Simulation summary

Q: What does r2SCAN give for Cs2ScGaTe4 in C2?
A: The direction-averaged hole mass mh (harmonic mean) is 1.059 m0.

Q: What does PBEsol give for InAl3P4 in Amm2 (at 6 GPa)?
A: The V/N is 20.2 Å³ per atom.

Q: What does r2SCAN+SOC give for Ti2NbAu in P4/mmm (on the lattice of Zr2NbAu)?
A: The mean density of states in a window of roughly ±0.2 eV centred on EF is 1.216 states/eV per atom and the average band velocity magnitude at EF is 2.909 10⁵ m/s.

Task: estimate the PET-OMAD-S (machine-learned potential) result for SrKSb in P6_3/mmc, #194 (remark: without LO-TO splitting).
Answer: highest phonon wavenumber at q = 0 (without LO–TO splitting) 144 1/cm

Task: estimate the PBEsol result for Na3ClF2 in P-3m1, #164.
Answer: static dielectric constant 6.2

Q: What does LDA give for ZrAs2O6F2 in P-3m1 (at 8 GPa)?
A: The lowest optical phonon frequency at Γ (imaginary shown as negative) is -71.45 1/cm.

Experimentally, BaFBr (P4/nmm) has a volume of 25.20 Å³/atom (diffraction).
Task: estimate the HSE06 result for BaFBr in Pnma, #62.
Answer: V/N 32.2 Å³ per atom

Task: estimate the r2SCAN+SOC result for Ga2Ag4ZrSc in P-6m2, #187.
Answer: mean density of states in a window of roughly ±0.2 eV centred on EF 0.294 states/eV per atom